Simulation summary

PET-MAD-S 1.6 (machine-learned potential) gives Fr2HfF6 (space group P-3m1) a V/N of 21.9 Å³/atom. PBEsol gives Co3Zn2Si (space group P-3m1) a V/N of 10.9 Å³/atom. PBEsol gives ZrSiC2 (space group P3m1) (under biaxial strain of +0.75% in the (0001) plane) a directionally averaged hole effective mass (harmonic mean) of 0.305 m₀, an E_strained − E_unstrained of 1.158 meV per atom and a mean in-plane stress σ∥ (positive = tensile) of 2.057 GPa. r2SCAN+rVV10 gives CaRuPb2O6 (space group R-3) ([1-100] axis strained uniaxially by +4.5%) a computed band-gap energy of 0.00 eV. N12 gives BaPt2BiSb (space group P2_1/m) (remark: doubtful) a density of states within about 0.2 eV of the Fermi energy of 0.569 states/eV per atom. PBEsol gives Mn2Co5Pt (space group P4mm) a mass density of 10.63 g/cc, a mean nearest-neighbor separation of 2.451 Å, an a-axis lattice constant of 2.733 Å, a c-axis lattice parameter of 12.55 Å and an average first-shell bond length around the Co site of 2.580 Å. r2SCAN+rVV10 gives Sr2CuTeO6 (space group I4/m) a largest atomic spin magnetic moment of 0.678 Bohr magnetons. In experiments on it, the ordered moment is 0.69 μB (tetragonal double perovskite, powder, for Cu, 1.5 K, neutron diffraction). vdW-DF3-opt2 gives Fe3Ir (space group P6_3/mmc) (under biaxial strain of -1.5% in the (0001) plane) a density of states within about 0.2 eV of the Fermi energy of 1.195 states/eV per atom. HSE06 gives La2CrAlO6 (space group P4/mmm) (remark: not the ground state) a B0 of 209 GPa. SCAN predicts that PtZn7 (space group Fm-3m) has a density of states within about 0.2 eV of the Fermi energy of 0.220 states/eV per atom. EAM (force field) predicts that CoPt2Al5 (space group I4/mmm) has a V/N of 15.0 Å³/atom. PBEsol gives Ca3AlN3 (space group Cmcm) a ΔHf of -1.04 eV atom⁻¹. PBEsol predicts that W2MoO6 (space group P-31m) (remark: doubtful: the average over energy may be far from the value at the Fermi level itself, and can even change the other way) has a density of states within about 0.2 eV of the Fermi energy of 0.428 states/eV per atom. PBEsol predicts that Pt5Cu7 (space group Cm) (on the lattice of Pt5Pd7) has a mean nearest-neighbor separation of 2.697 Å and an average distance from the Cu site to its 12 nearest neighbors of 2.739 Å. PBEsol predicts that PbVS3 (space group Cmc2_1) (AFM, alternating (001) planes) has a mass density of 5.265 g/cc and a mean nearest-neighbor separation of 2.350 Å. HSE06 predicts that TiRh4Zn2Ge (space group P4/mmm) (+1% biaxial strain in the (001) plane) has a V/N of 13.7 Å³/atom. r2SCAN-L predicts that In5NAs4 (space group I4/mmm) has a V/N of 21.5 Å³/atom. r2SCAN+rVV10 gives Nb6FeSn2 (space group P-62m) a V/N of 18.0 Å³/atom. PBEsol predicts that Co3PdMn2 (space group Amm2) (remark: doubtful) has a density of states within about 0.2 eV of the Fermi energy of 1.247 states/eV per atom, a spin polarization around the Fermi energy of -17.06 % and a largest atomic spin magnetic moment of 1.757 Bohr magnetons. PBEsol gives Ba2LaAcO4I2 (space group Amm2) a ΔHf of -2.93 eV atom⁻¹. MACE-MPA-0 (machine-learned potential) predicts that Ag2SiTe3 (space group Imm2) has an arithmetic mean of the Voigt and Reuss shear moduli of 10.21 GPa, an aggregate Young's modulus Y (VRH) of 27.84 GPa, a Poisson's ratio (Hill) of 0.363, a polycrystalline longitudinal elastic wave velocity vl of 2.950 km/s, an isotropic aggregate VS of 1.366 km/s and a Debye temperature from elastic constants of 144.8 K. r2SCAN gives YGa3 (space group Pm-3m) (on the lattice of YPt3) a mean nearest-neighbor separation of 2.898 Å and an average distance from the Ga site to its 12 nearest neighbors of 2.898 Å. PBEsol gives WHf2O6 (space group C2) a mass density of 5.240 g/cc, a mean nearest-neighbor separation of 1.893 Å, an a-axis lattice constant of 10.62 Å, a cell parameter along the b axis of 5.381 Å, a c-axis lattice parameter of 7.063 Å and a conventional unit cell angle β of 90.28 °. r2SCAN predicts that Au6In5 (space group C2/m) ([100] axis strained uniaxially by -1.5%) has an a-axis lattice constant of 28.36 Å, a cell parameter along the b axis of 4.501 Å, a c-axis lattice parameter of 3.654 Å, a mass density of 12.55 g/cc, a mean nearest-neighbor separation of 2.747 Å and a d_min(Au–first shell) of 2.745 Å. r2SCAN gives NiAuSn8 (space group C222) (under biaxial strain of -1% in the (001) plane) a computed band-gap energy of 0.00 eV. vdW-DF-C09 gives SbPSe4 (space group P-1) an electron effective mass m* of 0.47 m₀. PBEsol predicts that UCo5Si3 (space group P4/mmm) (under biaxial strain of +1.5% in the (001) plane) has an a-axis lattice constant of 3.907 Å, a c-axis lattice parameter of 7.403 Å, a mass density of 9.065 g/cc, a mean nearest-neighbor separation of 2.379 Å, a d_min(Si–first shell) of 2.275 Å and a maximum first-shell bond length around silicon of 2.526 Å. vdW-DF-cx predicts that C7H9N (space group Fdd2) (remark: doubtful) has an electron effective mass m* of 2.86 m₀. r2SCAN+D3(BJ) predicts that Y6Rh2Al5InGe4 (space group Amm2) has a V/N of 19.7 Å³/atom. SCAN gives VAu (space group P4/mmm) a density of states within about 0.4 eV of the Fermi energy of 0.770 states/eV per atom and a largest atomic spin magnetic moment of 1.817 Bohr magnetons. PBEsol predicts that ScIr2Ga (space group Fm-3m) has a Poisson's ratio (Hill) of 0.296, a polycrystalline longitudinal elastic wave velocity vl of 5.040 km/s, an isotropic aggregate VS of 2.714 km/s and a Debye temperature from elastic constants of 367.3 K. PBEsol gives InSb (space group Cmcm) (under biaxial strain of +1% in the (010) plane) a density of states within about 0.4 eV of the Fermi energy of 0.385 states/eV per atom, an E_strained − E_unstrained of 1.690 meV per atom and a mean in-plane stress σ∥ (positive = tensile) of 1.001 GPa.